Calculated properties

Q: What does DFT (r2SCAN) give for a (0001) slab of Sc$_{3}$PbTe$_{6}$ [No. 148]?
A: The surface formation energy is 0.15 J/m^2.

Task: estimate the r2SCAN+U result for Nb₂TaCoO₅ [No. 38].
Answer: density ρ 7.80 g cm⁻³, decomposition energy ΔE$_{d}$ (compound minus competing phases) 371 meV per atom and electronic DOS g(E$_{F}$) 0.21 per eV per atom

Q: What does DD-RSH-CAM give for NaVO3 [R3c]?
A: The theoretical VBM–CBM gap is 4.44 eV.
In the lab, NaVO3 (C2/c) shows a band gap of 3.1 eV (powder, 295 K, diffuse reflectance).

Task: estimate the DFT (r2SCAN) result for chalcopyrite BeSiN$_{2}$ [No. 122].
Answer: compression modulus 238 GPa

Task: estimate the DFT (r2SCAN) result for Ga$_{7}$Y$_{2}$La$_{5}$O$_{21}$ [No. 146].
Answer: volume 11.6 Å³/atom

Q: What does DFT (r2SCAN) give for α-V2O5 [Pmmn]?
A: The modulus of rigidity is 35 GPa and the modulus of elasticity in tension is 88 GPa.

Task: estimate the DFT (r2SCAN) result for La2Sc3S6 [C2/m].
Answer: plasma frequency anisotropy ω$_{p}$,mid/ω$_{p}$,max along the principal axes 0.97, integrated solar absorptance A$_{sol}$ of an optically flat surface 59 %, daylight transmittance at a film thickness of 200 nm 7 %, localised surface plasmon Q factor (−ε$_{1}$/ε$_{2}$) for 555 nm light 0.00, optical reflectivity at a wavelength of 555 nm 10 % and polarised reflectance contrast ΔR at 555 nm 3 points

Q: What does DFT (r2SCAN) give for NiZnAl4 [P4/nbm]?
A: The formation energy from the elements is -0.23 eV per atom.

Task: estimate the r2SCAN+U result for Cs$_{7}$Cu$_{7}$O$_{16}$ [No. 12] (temperature: 300).
Answer: κ$_{L}$ along c at 300 K (r2SCAN+U, phonon BTE) 0.55 W/(m·K)

Q: What does r2SCAN+rVV10 give for a (100) slab of Pb$_{2}$Se$_{5}$ [No. 18]?
A: The surface formation energy is 0.21 J/m^2.

Q: What does DFT (r2SCAN) give for a (30$\bar{3}$2) slab of InIrZr [No. 189]?
A: The work function is 4.14 eV.

Task: estimate the r2SCAN with independent particles and HSE06's gap result for Mg2AsN3 [Cmc21].
Answer: Abbe number (ν$_{d}$) 31.3, polarization anisotropy of the absorption onset 0.47 eV, independent-particle electronic dielectric constant 4.22, maximum theoretical power conversion efficiency (PCE) of a solar absorber layer 500 nm thick 0.0 % and linear absorption coefficient at a wavelength of 589 nm 0.00 per μm

Q: What does DFT (r2SCAN) give for Ga$_{2}$YLuBa$_{4}$O$_{10}$ [No. 2]?
A: The modulus of rigidity is 46 GPa and the modulus of elasticity in tension is 117 GPa.

Q: What does r2SCAN+rVV10 give for a (101) slab of SiTe$_{4}$ [No. 81] (remark: perhaps lowered by a distortion)?
A: The surface formation energy is 0.31 J/m^2.

Q: What does DFT (r2SCAN) give for Fe$_{4}$Mg$_{7}$NaH$_{24}$ [No. 215] (remark: the magnetic order is undecided)?
A: The largest atom-resolved magnetic moment is 0.23 μB, the magnetization is 0.00 T, the abs(P(E$_{F}$)) is 0.00 % and the magnetic energy difference ΔE = E$_{other}$ − E$_{FM}$ (lowest-energy other order) is 0.0 meV per magnetic atom.

Q: What does r2SCAN+rVV10 give for Al$_{5}$Mn$_{13}$Cu$_{6}$Te$_{24}$ [No. 21]?
A: The volume is 28.9 Å³/atom.

Q: What does DFT (r2SCAN) give for Sc$_{3}$AsSe$_{3}$ [No. 221] (temperature: 300)?
A: The 4ph scattering rate Γ$_{4ph}$ normalised by the total rate for heat-carrying modes at 300 K (BTE with r2SCAN force constants) is 12.1 % and the thermal-conductivity-weighted median phonon mean free path at 300 K from r2SCAN BTE calculations is 26.1 nm.

Q: What does DFT (r2SCAN) give for PdSiSe [No. 29]?
A: The formation energy from the elements is -0.47 eV per atom.

Q: What does DFT (r2SCAN) give for a (110) slab of L12 Fe$_{3}$Ge?
A: The surface formation energy is 2.06 J/m^2.

Task: estimate the hybrid DFT (HSE06) result for Ni$_{3}$MgO$_{4}$ [No. 139] (remark: without scattering by spins).
Answer: HSE06 lattice thermal conductivity in the a direction at 300 K from the phonon BTE 43.65 W/(m·K), BTE-calculated LTC along the b axis at 300 K using HSE06 43.65 W/(m·K), lattice thermal conductivity along the c axis at 300 K (BTE, HSE06) 43.90 W/(m·K), isotopically pure mean κ$_{L}$ at 300 K (HSE06, BTE) 44.77 W/(m·K) and highest principal lattice thermal conductivity at 300 K from the Peierls–Boltzmann equation with the HSE06 hybrid functional 43.90 W/(m·K)

Q: What does Boltzmann equation in r2SCAN+U give for ilmenite-type NiMnO3 [R-3] (temperature: 300) (remark: without scattering by spins)?
A: The average lattice thermal conductivity at 300 K (r2SCAN+U) is 25.0 W/(m·K), the lattice thermal conductivity along the least conductive direction at 300 K (BTE, r2SCAN+U) is 23.13 W/(m·K) and the κ$_{lat}$ anisotropy ratio (max/min) at 300 K from BTE calculations using r2SCAN with a Hubbard U correction is 1.12.

Task: estimate the linear response in r2SCAN result for Nb$_{3}$B$_{2}$ [No. 127].
Answer: electron-phonon coupling constant λ 0.21

Task: estimate the r2SCAN+D4 result for HgO [P63/mmc].
Answer: density ρ 10.73 g cm⁻³, decomposition energy ΔE$_{d}$ (compound minus competing phases) 166 meV per atom and electronic DOS g(E$_{F}$) 0.05 per eV per atom
Experimentally, HgO (montroydite, orthorhombic, Pnma) has a density of 11.14 g/cm³.

Q: What does AMSET without the carriers' screening of phonons (r2SCAN's bands fitted to HSE06's, with spin-orbit coupling) give for CuHgZnGaTe4 [I-4] (temperature: 900, bands: hse06, carriers: holes, doping: 19)?
A: The Seebeck coefficient calculated with AMSET at 900 K and a hole concentration of 10¹⁹ cm⁻³ is 400 uV/K, the maximum p-type power factor at 900 K from AMSET is 22.1 μW/(cm K²), the maximum p-type power factor along the best axis at 900 K from AMSET is 22.8 μW/(cm K²), the best-to-worst-axis S²σ ratio at 900 K from AMSET, at the hole concentration that maximises the best-axis S²σ is 1.1 and the ZT_max (p-type, T = 900 K, κ$_{ph}$ assumed) is 1.03.

Task: estimate the G0W0@r2SCAN, with spin-orbit coupling where it matters, averaged at 300 K, over all directions result for MgAs$_{2}$O$_{4}$ [No. 135] (start: r²SCAN, carriers: holes).
Answer: average hole effective mass (G0W0) 1.86 m₀

Task: estimate the r2SCAN+rVV10 result for the (112) surface of AgTcO4 [I41/amd].
Answer: surface formation energy 0.38 J/m^2

Task: estimate the DFT (PBEsol) result for La4Ti3O12 [R-3] (remark: without LO-TO splitting).
Answer: highest optical phonon frequency at Γ 747 cm⁻¹

Task: estimate the r2SCAN+rVV10 result for a (111) slab of Sn$_{8}$Hg [No. 25] (remark: may be polar).
Answer: surface formation energy 0.64 J/m^2

Q: What does r2SCAN+rVV10 give for InGa3Se4 [Pnma]?
A: The theoretical VBM–CBM gap is 1.49 eV.

Task: estimate the DFT (PBEsol) result for ZnZr$_{2}$ [No. 139].
Answer: compression modulus 106 GPa

Task: estimate the DFT (r2SCAN) result for NiCoSiP [No. 26].
Answer: magnetization M 0.00 Bohr magnetons per atom

Task: estimate the DFT (r2SCAN) result for W$_{2}$SnO$_{8}$ [No. 13].
Answer: magnetization M 0.00 Bohr magnetons per atom